Computed values

Sr5Pt2CuAgSb4Cl2 in P3m1 was studied in r²SCAN+rVV10, where its V/N equals 28.0 Å³/atom.
Within r2SCAN, La₂InAlO₆ in P2₁/c is found to have a V/N of 12.5 Å³/atom.
Measurements on NaCuTe (P4/nmm) find a volume of 22.73 Å³/atom (diffraction). NaCuTe in P213 was studied in r²SCAN+rVV10, where its V/N equals 25.9 Å³/atom.
Within r²SCAN+rVV10, MgZn3O4 in Pmc21 is found to have a V/N of 11.7 Å³/atom.
Ti₃PtCuAl₁₀ in P4/mmm was studied in r2SCAN, where its V/N equals 15.6 Å³/atom.
Sr3CdB8S16 in P2 was studied in r2SCAN, where its V/N equals 19.2 Å³/atom.
Within r2SCAN, LiCa₂Mg₂AlN₄ in P1̄ is found to have a V/N of 12.4 Å³/atom.
Within r2SCAN, MgBeSiB₅ in P2₁/c is found to have a V/N of 9.6 Å³/atom.
Sn₂TeI₂ in R3̄m was studied in HSE06+D3, where its V/N equals 35.5 Å³/atom.
Within HSEsol, ZrAl4C4 in P-3m1 is found to have a V/N of 11.6 Å³/atom.
Ti₄NbN₅ in C2/m was studied in r2SCAN, where its V/N equals 9.7 Å³/atom.
Ga2BAs3 in Cmc21 was studied in r2SCAN, where its V/N equals 19.3 Å³/atom.
Within r²SCAN+rVV10, GeTa₂O₆ in P1̄ is found to have a V/N of 12.7 Å³/atom.
Within r2SCAN, La₁₂UIr₅O₃₆ in P1̄ is found to have a V/N of 15.1 Å³/atom.
CaCu₆O₈ in Fm3̄m was studied in r2SCAN, where its V/N equals 12.8 Å³/atom.
Within HSE06, BaCaSc2O5 in P4/mmm is found to have a V/N of 14.1 Å³/atom.
Within r2SCAN, Cu₁₄Al₁₄TeS₂₇ in Pm (non-spin-polarized) is found to have a V/N of 18.6 Å³/atom.
Cu2BeSiTe4 in Pc was studied in HSE06, where its V/N equals 25.2 Å³/atom.
Within r2SCAN, LiZr₂N₃ in C2/m is found to have a V/N of 11.8 Å³/atom.
Within r²SCAN+rVV10, Ba₄As₂Te in I4̄2d is found to have a V/N of 36.7 Å³/atom.
ScCoRhGa in F-43m was studied in r2SCAN, where its V/N equals 14.1 Å³/atom.
BaSrNiCu₂ in Cmcm was studied in r2SCAN, where its V/N equals 25.3 Å³/atom.
Within HSE06, ScHf₄TaO₁₂ in Cmm2 is found to have a V/N of 12.3 Å³/atom.
Within r2SCAN, Sc₂Zr₂Ge₃Se in Cmcm is found to have a V/N of 19.3 Å³/atom.
Hf4Ta5Si6N18 in C2/m was studied in r2SCAN, where its V/N equals 10.9 Å³/atom.
Within r2SCAN, YSc₄SbAs₄ in I4/m is found to have a V/N of 22.4 Å³/atom.
Within r²SCAN+rVV10, LiCuIn₂S₄ in I4̄ is found to have a V/N of 21.6 Å³/atom.
Li₃IrPd₄Zn₄In₄ in Fm3̄m was studied in rev-vdW-DF2, where its V/N equals 15.8 Å³/atom.
MnNiAl₂ in R3̄m was studied in r2SCAN, where its V/N equals 12.8 Å³/atom.
Within r²SCAN+rVV10, LuInSe₂ in R3̄m is found to have a V/N of 26.9 Å³/atom.
Within r2SCAN, V₅MnBeSi in Pmm2 is found to have a V/N of 12.3 Å³/atom.
Li₄Ta₇TeO₂₂ in R3̄ was studied in r²SCANh, where its V/N equals 12.0 Å³/atom.